Task: estimate the r2SCAN meta-GGA result for KCu4S3 (space group P4/mmm).
Answer: atomic volume 17 Å3/atom

Q: What does r2SCAN meta-GGA give for LiPtGe (space group P4/nmm)?
A: The net magnetization is 0.0 μB per atom.

Q: What does r2SCAN meta-GGA give for Ba2CuReO6 (space group Imm2)?
A: The density is 7.49 g cm⁻³, the E_compound − E_competing phases is -11 meV per atom and the atomisation energy per atom is 5.51 eV atom⁻¹.

Task: estimate the PET-OMat, harmonic, on a structure that the potential relaxed and DFT didn't result for LiAgF3 (space group Pca2_1).
Answer: frequency of the softest zone-centre optic mode with a machine-learning interatomic potential (negative when imaginary) 34 cm⁻¹, highest Γ-point phonon frequency without LO-TO splitting (machine-learning potential) 513 cm⁻¹, lowest phonon frequency at cell-doubling wavevectors from a machine-learning potential (negative if imaginary) 14 cm⁻¹, most negative phonon frequency (MLIP, 0 if no imaginary modes) 0 cm⁻¹, upper limit of the phonon spectrum predicted by an ML potential 515 cm⁻¹ and average phonon frequency from a machine-learning interatomic potential 235 cm⁻¹

Q: What does r2SCAN+rVV10 give for RbK2Br3 (space group I4/mmm)?
A: The formation energy per atom is -2.0 eV atom⁻¹.

Q: What does DFT (PBE) give for FeNi4Al3 (space group Im-3m)?
A: The shear modulus G is 79 GPa and the modulus of elasticity is 204 GPa.

Task: estimate the r2SCAN meta-GGA result for Rb4Ni3Cl10 (space group I4/mmm).
Answer: formation energy per atom -1.6 eV atom⁻¹

Q: What does a fit to the RPA's screening (on r2SCAN's bands) give for Cs2TlScF6 (space group I4/m)?
A: The inverse screening length μ is 1.30 Å⁻¹.

Task: estimate the r2SCAN meta-GGA result for RbCuNiF6 (space group Imma).
Answer: formation energy per atom -2.3 eV atom⁻¹

Q: What does DFT-LDA give for CaNi2Ga2 (space group I4/mmm)?
A: The net magnetization is 0.0 μB per atom.

Task: estimate the r2SCAN0 result for BeSiF6 (space group R-3).
Answer: net magnetization 0.0 μB per atom

Task: estimate the r2SCAN+rVV10 result for Cs2SnSe3 (space group C2/m).
Answer: atomic volume 39 Å3/atom
Experimentally, it has a volume of 41.20 Å³/atom (diffraction).

Q: What does r2SCAN+U give for CoBO3 (space group P63/m)?
A: The calculated lowest direct bandgap is 2.14 eV.

Task: estimate the r2SCAN+rVV10 result for TiFeAs (space group P-62m).
Answer: net magnetization 0.0 μB per atom

Q: What does DFT (PBEsol) give for Ba2SrV2O8 (space group R-3m) (compare: mixture)?
A: The GGA-PBEsol atomic volume is 15.03 Å3/atom and the PBEsol formation energy is -2.929 eV atom⁻¹.

Task: estimate the r2SCAN meta-GGA result for Ce4ZrO10 (space group R-3m).
Answer: atomic volume 13 Å3/atom

Q: What does DFT (PBE) give for ErRuSn (space group Pnma)?
A: The bulk modulus is 111 GPa.

Q: What does PBE0 give for Ba3Br2F4 (space group I4/mmm)?
A: The atomic volume is 24 Å3/atom.

Q: What does r2SCAN meta-GGA give for NaIO4 (sodium periodate) (space group P2_12_12)?
A: The net magnetization is 0.0 μB per atom.

Q: What does r2SCAN's bands with HSE06's correction to the gap (with spin-orbit coupling) give for Ta3Rh2IrSn3 (space group Imm2) (temperature: 300, doping: 20)?
A: The calculated bandgap including spin-orbit coupling (negative if the bands overlap) is 1.61 eV.

Q: What does r2SCAN+rVV10 give for Ra2MgMoO6 (space group R-3m)?
A: The formation energy per atom is -2.8 eV atom⁻¹.

Task: estimate the DFT (PBE) result for ScTi (space group P-6m2).
Answer: density 3.75 g cm⁻³, E_compound − E_competing phases 98 meV per atom, atomisation energy per atom 4.60 eV atom⁻¹ and DOS(E_F) 1.59 per eV per atom

Q: What does r2SCAN meta-GGA give for Mn6Pt7Ga2 (space group I4mm)?
A: The largest local moment is 4.07 μ_B, the net magnetization is 0.00 T, the absolute spin polarisation at the Fermi level is 0.0 % and the energy of the lowest non-ferromagnetic order relative to the ferromagnetic state is -138 meV per magnetic atom.

Task: estimate the r2SCAN meta-GGA result for EuRhCu4 (space group P-6m2).
Answer: calculated E_g 0.0 eV

Q: What does r2SCAN meta-GGA give for cubic CuZrF6 (space group Fm-3m) (remark: the magnetic order is undecided)?
A: The largest local moment is 0.82 μ_B, the net magnetization is 0.09 T and the energy of the lowest non-ferromagnetic order relative to the ferromagnetic state is 0.0 meV per magnetic atom.

Q: What does HSE06 hybrid DFT give for BaCO3 (barium carbonate) (space group P-42_1m)?
A: The calculated lowest direct bandgap is 5.44 eV, the density is 4.75 g cm⁻³ and the E_compound − E_competing phases is 104 meV per atom.
Experiment gives BaCO3 (Pnma) a density of 4.3 g/cm³ (synthetic).

Task: estimate the r2SCAN+rVV10 result for KNiH3 (space group P6_3/mmc).
Answer: atomic volume 12 Å3/atom

Task: estimate the r2SCAN meta-GGA result for Cu3Cl4 (space group P2_1/c).
Answer: atomic volume 21 Å3/atom

Task: estimate the r2SCAN meta-GGA result for LiGaSi2O6 (space group Cc).
Answer: net magnetization 0.0 μB per atom

Q: What does DFT (PBE) give for EuRh2In (space group Cmcm)?
A: The formation energy per atom is -0.4 eV atom⁻¹.

Q: What does r2SCAN meta-GGA give for Be3PN (space group Imma)?
A: The calculated E_g is 0.7 eV.

Q: What does r2SCAN+rVV10 give for LiPbBr3 (space group Pnma)?
A: The density is 5.71 g cm⁻³, the E_compound − E_competing phases is 24 meV per atom and the atomisation energy per atom is 3.14 eV atom⁻¹.